First-principles data

Formula	Space group	System	Theory	Remark	Result	experiment
La₂Rh₃Si₅	Ibam	-	r²SCAN	-	mean atomic volume 17.5 Å³ per atom	-
orthorhombic BaZn₂As₂	-	-	HSE06 with spin-orbit coupling	-	calculated band-gap energy 0.70 eV	BaZn2As2 (tetragonal ThCr2Si2-type (beta), I4/mmm): band gap 0.23 eV (ceramic, four-probe dc conductivity)
Mn₃CoSi₄	R3	-	r²SCAN	55% if the elements aren't told apart	surface area fraction of the dominant form on the equilibrium crystal shape 27 %	-
PrPt₃P	P4/nmm	-	r²SCAN	-	modulus of elasticity in shear 68 GPa; elastic modulus (E) 179 GPa	-
Sc6RuTe2	Amm2	no spin	r²SCAN	-	formation energy -0.79 eV/atom	-
ZnIn2SnO6	R3	(11-20) surface	HSE06, as a correction to r2SCAN+rVV10	from the mean of two faces 0.4 eV apart; about 0.9 eV less on a face of like energy; a learned potential puts a cut that couldn't be used 0.26 J/m² lower	ionisation energy calculated with HSE06 8.60 eV; hybrid-functional (HSE06) electron affinity at the most stable facet 5.60 eV	-
La2Pt3Si	Pmc21	-	r²SCAN	-	bulk modulus K 103 GPa	-
FeNi₄	I4/m	-	r²SCAN	-	magnetic moment 1.16 μB per atom	Ni0.8Fe0.2 (alloy, Fm-3m): saturation moment per atom 1 μB
HfGe₂O₆	C2/c	V_O⁰, O-rich	r²SCAN	-	energy of formation 3.33 eV	-
CuHg₂InSe₄	I-4	-	r2SCAN+rVV10	-	magnetic moment 0.00 μB per atom	-
Tl₂SnSb	P4mm	-	r²SCAN	-	calculated band-gap energy 0.00 eV	-
Fe₅Ga₂Si	P4/mmm	-	r²SCAN	-	formation energy -0.05 eV/atom	-
HfTa₅C₆	C2/m	-	r²SCAN	-	formation energy -0.77 eV/atom	-
ferrite (Fe)	-	(110) surface	r²SCAN	on (110)	ΔE‡_diss from H₂(g) (r²SCAN) 0.016 eV; r2SCAN final-state (FS) energy of H₂ split into neighbouring adsorbates -1.58 eV	-
GeSiS4	I-4	-	an optimally tuned hybrid (PBE-based)	-	tuned short-range exact-exchange mixing parameter 30.3 %; quadratic spread of the Wannier function used to tune the functional 1.92 Å²	-
Mg₂ZnO₃	Immm	-	r2SCAN+rVV10	-	calculated band-gap energy 3.64 eV	-
TmCu₂Ge₂	I4/mmm	(104) surface	r²SCAN	-	surface energy γ 1.16 J/m²	-
Ba2Mg3Si4	Cmcm	-	r²SCAN	-	mean atomic volume 24.2 Å³ per atom	-
AgHg₂BSe₄	I-4	(102) surface	r2SCAN+rVV10	-	surface energy γ 0.31 J/m²	-
Y₄CoTe	Pnma	-	r2SCAN+rVV10	-	surface energy of the most stable facet and termination 0.93 J/m²	-
TiNb₄C₄	C2/m	-	r²SCAN	-	theoretical density 7.14 g/cm^3; E_compound − E_competing phases -16 meV per atom; atomisation energy per atom 7.53 eV/atom; density of states at the Fermi level 0.28 per eV per atom	-
Ba₂NiSn₆	P-3m1	(10-10) surface	RPBE	-	energy of nitrogen adsorption with the revised Perdew–Burke–Ernzerhof (RPBE) functional 1.04 eV	-
In₂V₂O₇	C2/m	-	r²SCAN	-	ΔG_OH* 0.06 eV; O₂ evolution overvoltage 1.92 V; reaction free energy of the OH* → O* step 0.63 eV; abs(ΔG_O* − ΔG_OH* − 1.6 eV) 0.97 eV	-
Bi₄Cu₄W₇O₂₉(SeO₃)	P1	-	HSE06	-	mean atomic volume 13.5 Å³ per atom	-